Calculated properties

compound, symmetry, case, lab value, functional, result
ThPO3F3, Pc, -, -, r²SCAN, formation energy -3.46 eV per atom
GaMn2MgN, P4/mmm, -, -, r²SCAN, density 5.37 g/cm³; energy above competing phases 104 meV/atom; cohesive energy 3.57 eV/atom; states at Fermi level 0.37 per eV per atom
RbAcCdTe3, Cmcm, -, -, r²SCAN, formation energy -1.37 eV per atom
NbBiBa2O6, R-3, nonmagnetic calculation, "NbBiBa2O6 (double perovskite, R-3): smallest direct gap 3.24 eV (film, UV-vis transmission and reflection)", r²SCAN, computed least direct gap 2.46 eV
PtSrBaH6, Pcca, -, -, r²SCAN, electronic permittivity by r2SCAN 6.77
Tc2Os2Sr3O12, C2, -, -, r²SCAN, volume 12.5 Å³ per atom
B2 IrHf, -, -, -, GGA-PBE, computed band gap 0.00 eV
Zr2O, Pnnm, -, -, r²SCAN, density 6.92 g/cm³; cohesive energy 6.70 eV/atom; states at Fermi level 0.387 per eV per atom
Cu2DyGe2, I4/mmm, -, -, GGA-PBE, shear modulus 53.9 GPa; Young's modulus 137 GPa
Na2H2O, P4_2/m, -, -, GGA-PBE, volume 14.3 Å³ per atom
CsGeF3, R3m, -, -, r2SCAN+rVV10, density 4.29 g/cm³; energy above competing phases 103 meV/atom; cohesive energy 4.15 eV/atom
KLaMn4P4, P4/mmm, -, -, r²SCAN, volume 20.0 Å³ per atom
KCdAs, P4/nmm, -, -, r2SCAN+rVV10, formation energy -0.56 eV per atom
FeTiGe, P-62m, -, -, r²SCAN, largest atomic moment 2.29 μB; magnetisation 0.00 T; size of the spin polarisation at Fermi level 0.0 %; lead of parallel spins over the best other order -79 meV per magnetic atom
La2TiSeS4, Pmc21, -, -, r2SCAN+rVV10, volume 22.1 Å³ per atom
CsMgI3 (cesium magnesium iodide), P6_3/mmc, -, -, r2SCAN+rVV10, density 4.46 g/cm³; energy above competing phases -22 meV/atom; cohesive energy 2.87 eV/atom